crystal	symmetry	theory	linear birefringence	real part of the refractive index	lab value
Li2LaAlSe4	I-42m	r²SCAN, of the electrons alone, at long wavelengths	0.008	2.483	-
HgTi2O5	P-1	r²SCANh, of the electrons alone, at long wavelengths	0.318	2.239	-
LaScO3	Imma	r²SCAN, of the electrons alone, at long wavelengths	0.079	2.161	LaScO3 (Pnma): refractive index = 2.11 (film, ellipsometry at 400 nm)
MgTe	Fm-3m	r²SCANh, of the electrons alone, at long wavelengths	0.000	2.691	-
ZnAlON	Pna21	r²SCANh, of the electrons alone, at long wavelengths	0.008	1.999	-
K2NaSbSe2S2	Fmm2	r²SCAN, of the electrons alone, at long wavelengths	0.110	2.082	-
GaVO4	P21/c	r²SCAN, of the electrons alone, at long wavelengths	0.020	1.808	-
CsCdAuTe2	Cccm	r²SCANh, of the electrons alone, at long wavelengths	0.296	2.328	-
LaGeTaO6	P312	r²SCAN, of the electrons alone, at long wavelengths	0.121	2.013	-
Ca3Ti2O7	Pbcn	r²SCAN, of the electrons alone, at long wavelengths	0.037	2.188	Ca3Ti2O7 (Cmc21): refractive index = 2.22 (at 589 nm, greatest principal value)
Tl2BiInS4	R-3m	r²SCAN, of the electrons alone, at long wavelengths	0.166	3.251	-
LiBi3S5	P-1	r²SCAN, of the electrons alone, at long wavelengths	0.406	3.248	-